Computed values

Ga3AlP4 (space group P-4m2, tetragonal) (lattice fixed to that of Ga3AlAs4) was studied in PBEsol+D3, where its theoretical smallest direct gap equals 1.196 eV.

Within RPBE, Ba2ZrTiO6 (space group P4/mmm) (started as P4mm) (remark: doubtful: it includes the strain energy of another functional's geometry) is found to have an energy relative to the P4/mmm structure of 0.18 meV/atom.

stishovite (SiO2) ([110]–[001] shear strain: +1.5%) was studied in PBEsol (remark: doubtful: differences from other cells or methods may come from unequal k-meshes, smearings or other settings; without LO-TO splitting), where its highest zone-center phonon equals 926 cm⁻¹. Experimentally, unstrained SiO2 (rutile (stishovite), P42/mnm) has a highest zone-centre phonon of 967 cm⁻¹ (Raman scattering).

Within rSCAN, α-Fe2O3 (+1.5% biaxial strain parallel to (0001)) (remark: doubtful: the run may have ended in a false, metastable or unconverged electronic or spin state) is found to have a largest spin moment on one atom of 4.003 μB. Measurements on unstrained Fe2O3 (hematite, R-3c) find an ordered moment of 4.9 μB (for Fe, bulk).

Within PBE, IrSnO4 (space group Cmmm, orthorhombic) (+3% biaxial strain parallel to (100)) is found to have a density of states within about 0.2 eV of the Fermi level of 0.482 states/eV per atom, a spin polarisation near the Fermi level of -13.20 %, a largest spin moment on one atom of 0.337 μB and a mean in-plane stress, positive in tension of 13.17 GPa.

LiCdF3 (space group Pm-3m, cubic) was studied in SevenNet-0 (machine-learned potential), where its lowest optical phonon at the zone centre (negative if imaginary) equals -209.9 cm⁻¹.

antifluorite Na2Se was studied in PET-OMat-S (machine-learned potential), where its longitudinal speed of sound in a polycrystal equals 4.027 km/s, its transverse speed of sound in a polycrystal equals 2.209 km/s and its elastic Debye temperature equals 244.8 K.

ZrTiSi2 (space group Pmmm) was studied in revPBE, where its density of states within about 0.2 eV of the Fermi level equals 0.518 states/eV per atom and its mean Fermi velocity equals 4.427 10⁵ m/s.

Within LDA, Ge3Si (space group R3m) (-0.75% biaxial strain in the (0001) plane) (remark: without LO-TO splitting) is found to have a highest zone-center phonon of 408 cm⁻¹.

Within PET-OMAD-S (machine-learned potential), InGa3Al2N6 (space group R3, rhombohedral) is found to have a lowest optical phonon at the zone centre (negative if imaginary) of 123.9 cm⁻¹.

GeAs2S2Te2 (space group Imm2, orthorhombic) (under 3 GPa pressure) was studied in r²SCAN, where its longest distance from Ge to its first shell of neighbours equals 2.226 Å and its change in volume equals -6.364 %.

ZrTiN2 (space group P4/mmm, tetragonal) was studied in WC (remark: doubtful: it includes the strain energy of another functional's geometry), where its energy relative to the P-6m2 structure equals -50.12 meV/atom.

B1 NaH (+1% biaxial strain parallel to (001)) was studied in SCAN, where its volume equals 13.9 Å³ per atom. When unstrained NaH (Fm-3m) is measured, the volume is 14.53 Å³/atom (diffraction).

ZrSiC2 (space group P63mc, hexagonal) was studied in PBEsol, where its hole mass (harmonic mean over directions) equals 0.204 m_e.

Tl2TeO3 (space group C2/m, monoclinic) was studied in SevenNet-l3i5 (machine-learned potential), where its formation energy equals -0.89 eV per atom.

CoBi2TiO6 (space group C2/c, monoclinic) was studied in r²SCAN, where its largest spin moment on one atom equals 2.670 μB.